DFT results

At the PET-MAD-S 1.6+D3(BJ) (machine-learned potential) level, zinc germanium nitride [R3m, no. 160] (in the ZnSiN₂ lattice) shows a min. optical phonon freq. at Γ (imag. as negative) of 123.4 cm⁻¹.
According to r2SCAN+rVV10, ordered Zr₀.₅Ti₀.₅CoP [P-4m2, no. 115] (remark: doubtful) has an electron effective mass of 1.79 m_e.
According to PBEsol, IrTaO₄ [P2₁/c, no. 14] (remark: doubtful: the gap is so narrow that the bands may be inverted) has a hole conductivity effective mass (directional harmonic mean) of 1.008 m_e.
According to GLLB-SC, a freestanding sheet of ordered Sn₀.₅Ge₀.₅Te has an electron effective mass of 0.13 m_e.
When unstrained PdMn (P4/mmm) is measured, the band gap is 0 eV (metallic, no gap). According to PBEsol, B2 PdMn [Pm-3m, no. 221] (under uniaxial strain of -2% in the [001] direction) has a calculated band-gap energy of 0.00 eV.
At the PBEsol level, Sn₃ZrSr₄O₁₂ [Pmmm, no. 47] (under an applied pressure of 2 GPa) shows an electron effective mass of 0.29 m_e.
According to PBEsol, a freestanding sheet of Mo₃S₅Te (biaxial strain ε_∥ = +1%) has a hole conductivity effective mass (directional harmonic mean) of 4.342 m_e, a strain energy of 2.587 meV per atom and an average in-plane stress σ_2D (+ tensile, − compressive) of 1.522 N/m.
According to vdW-DF2, NiCoFeMn [Pmm2, no. 25] has an electronic density of states near the Fermi level (within about 0.4 eV) of 1.160 states/eV per atom and a maximum atom-resolved spin moment of 2.536 μ_B.
According to WC, Ni₆FeMn [P4/mmm, no. 123] (under an applied pressure of 10 GPa) has a total magnetic moment per atom of 1.16 μ_B/atom.
According to vdW-DF-cx, Al₃CuCo₂W₂ [Pmmm, no. 47] ((100)-plane biaxial strain: +1.5%) has an electronic density of states near the Fermi level (within about 0.2 eV) of 0.820 states/eV per atom.
At the PBEsol level, ordered TlGaSe₀.₅Te₁.₅ [Cmmm, no. 65] shows a V/N of 28.5 Å^3/atom.
At the HSE06 level, MgCdPI [P3m1] (-1% biaxial strain in the (0001) plane) shows a calculated band-gap energy of 1.17 eV.
At the rev-vdW-DF2 level, Nb₂TaC₃ [Immm, no. 71] (under uniaxial strain of -2.25% in the [001] direction) shows a V/N of 11.1 Å^3/atom.
According to LDA, BiSbAs2O8 [Pm] (remark: doubtful: it includes the strain energy of another functional's geometry) has a heat of formation of -1.57 eV per atom.
At the PBE level, ordered Hf₀.₂₅Zr₀.₇₅O₂ [I-42m, no. 121] shows a unit cell dimension a of 5.109 angstrom, a lattice parameter c of 10.54 angstrom, a ρ_calc of 7.000 g/cc, an average nearest-neighbor distance of 2.068 angstrom, a shortest bond length from Hf to its first coordination sphere of 2.058 angstrom and a longest Hf–X distance (X = first-shell neighbor) of 2.058 angstrom.
At the PBE level, TlSr₂AsI₂ [P-6m2, no. 187] (remark: doubtful: the gap is so narrow that the bands may be inverted) shows an electron effective mass of 0.85 m_e.
At the HSEsol level, a sheet of GeSnSSe3 (remark: doubtful) shows an ionisation energy of 6.25 eV.
According to PET-MAD-S 1.6 (machine-learned potential), BaGeMoO₆ [P312, no. 149] (remark: without LO-TO splitting) has an ω_max(Γ) of 768 cm⁻¹.
In the lab, SnS (Pnma) shows a formation enthalpy of -100 kJ/mol (298 K). At the PBE level, rock-salt tin monosulfide shows a heat of formation of -0.40 eV per atom.
In experiments on MnCdTe2 (alloy, F-43m), the band gap is 2.1 eV (293 K, optical absorption edge). At the PBE0 level, MnCdTe₂ [Pm, no. 6] shows a calculated band-gap energy of 2.80 eV.
Experimentally, NaI (Fm-3m) has a band gap of 5.9 eV. At the WC level, rock-salt sodium iodide shows a calculated band-gap energy of 3.55 eV.
According to r2SCAN, V₃MgLi₂O₈ [P31c, no. 159] has a total magnetic moment per atom of 0.21 μ_B/atom.
At the PBEsol level, HfGa₄GeSi₂O₁₄ [Cm, no. 8] shows an electron effective mass of 0.36 m_e.
At the r2SCAN level, copper gallium diselenide [P4/mmm, no. 123] (remark: doubtful: it includes the strain energy of another functional's geometry) shows a total energy with respect to the I-42d structure of 272.6 meV per atom.
At the optB86b-vdW level, ordered Cs₀.₅Rb₀.₅ [P4/mmm, no. 123] ((001)-plane biaxial strain: -1.2%) shows an electronic density of states near the Fermi level (within about 0.2 eV) of 1.003 states/eV per atom, a ⟨v_F⟩ of 4.520 10⁵ m/s, a strain energy of 0.423 meV per atom and a mean in-plane stress σ_∥ (positive = tensile) of -0.043 GPa.
When GaP (F-43m) is measured, the highest zone-centre phonon is 366 cm⁻¹ (300 K, infrared reflectivity). According to GFN1-xTB (tight binding), zinc-blende gallium phosphide (remark: without LO-TO splitting) has an ω_max(Γ) of 300 cm⁻¹.
At the PBEsol level, AlSc₃O₆ [Pm, no. 6] (remark: doubtful) shows a hole conductivity effective mass (directional harmonic mean) of 1.141 m_e.
At the r2SCAN+D3(BJ) level, ordered Hf₀.₇₅Zr₀.₂₅Se₂ [C2/m, no. 12] (P-3m1 atomic arrangement) shows a unit cell dimension a of 12.38 angstrom, a b of 7.519 angstrom, a lattice parameter c of 6.498 angstrom, a ρ_calc of 6.911 g/cc and an average nearest-neighbor distance of 2.664 angstrom.
According to LDA, La2ScNb [Pmm2] (remark: doubtful) has a V/N of 24.4 Å^3/atom.
According to PBEsol, a freestanding sheet of gallium selenide (biaxial strain ε_∥ = +0.8%) (remark: without LO-TO splitting) has an ω_max(Γ) of 309 cm⁻¹.
According to rev-vdW-DF2, ZnGeO₂ [P4mm, no. 99] has a ρ_calc of 4.692 g/cc, an average nearest-neighbor distance of 2.022 angstrom, a unit cell dimension a of 3.789 angstrom, a lattice parameter c of 4.192 angstrom and an average distance from the Zn site to its 4 nearest neighbors of 1.991 angstrom.
According to PBE, ordered K₀.₅Rb₁.₅NiO₂ [Amm2, no. 38] ((001)-plane biaxial strain: +2.4%) has a maximum atom-resolved spin moment of 1.181 μ_B, a strain energy of 3.142 meV per atom and a mean in-plane stress σ_∥ (positive = tensile) of 0.880 GPa.